Simulation summary

Calculations on CdGa2S4 (Fd-3m, cubic) with PET-MAD-S 1.6+D3(BJ) (machine-learned potential) yield a Hill shear modulus of 26.81 GPa, an isotropic Young's modulus in the Voigt–Reuss–Hill (VRH) scheme of 72.80 GPa, a single-crystal elastic constant C11 of 97.95 GPa, a single-crystal elastic constant C12 of 79.05 GPa, a single-crystal elastic constant C44 of 52.10 GPa and a Voigt-Reuss-Hill Poisson ratio ν_VRH of 0.358.

With PET-OMat-S (machine-learned potential), we obtain for HfSi3C2Ge2 (Amm2, orthorhombic) a heat of formation of 0.2 eV/atom.

With PBE0, we obtain for Ge7Se6Te (C2/m, monoclinic) a calculated E_g (direct) of 0.806 eV.

Calculations on Cd4SeSTe2 (Pm, monoclinic) with LAK yield an orientationally averaged effective hole mass (harmonic average) of 0.286 m_0.

Calculations on NaMgF3 (Cmcm) with GGA-PBEsol yield a ΔE relative to Pnma of 29.75 meV/atom.

Calculations on ScB7N8 (Cm) with SevenNet-0+D3(BJ) (machine-learned potential) yield a volume of 9 Å³ per atom.

Calculations on Mo2Ir (Fm-3m) (at 3 GPa) with GGA-PBE yield a density of states within about 0.2 eV of the Fermi energy of 0.949 states/eV per atom and an average electron speed at the Fermi level of 3.859 10⁵ m/s.

With r2SCAN+rVV10, we obtain for PbZnSe2 (P-6m2, hexagonal) an orientationally averaged effective hole mass (harmonic average) of 1.077 m_0.

Calculations on CaHfO2S (P4/mmm, tetragonal) with PBE0@PBE yield a calculated E_g (direct) of 4.936 eV.

Calculations on tetragonal SrTiO3 (I4/mcm, tetragonal) (+1.5% biaxial strain in the (001) plane, other dimensions held) with GGA-PBEsol (remark: without LO-TO splitting) yield a highest Γ-point phonon frequency of 790 cm^-1. As measured, unstrained SrTiO3 (cubic perovskite, Pm-3m) has a highest zone-centre phonon of 544 cm⁻¹ (single crystal, 300 K, infrared ellipsometry).

With revPBE, we obtain for a 2D form of PtSe2 an EA of 4.4 eV.

With GGA-PBE, we obtain for Sn2SbTaO6 (Pmm2) (remark: doubtful: it includes the strain energy of another functional's geometry) a heat of formation of -1.5 eV/atom.

Calculations on AlB3N4 (Imm2) (at 6 GPa) with rev-vdW-DF2 yield an electron band mass of 1.56 m_0.

Calculations on Pb2ZrTiO6 (P4/mmm, tetragonal) with LAK yield a calculated band-gap energy of 2.2 eV.

With PBE+D3(BJ), we obtain for W2Nb2Se7Te (Pm) (+1.5% biaxial strain in the (001) plane) a volume of 21 Å³ per atom.

With GGA-PBE, we obtain for NbRuNiSi2 (I-4m2, tetragonal) (on the lattice of ZrRuNiSi2) a calculated band-gap energy of 0.0 eV.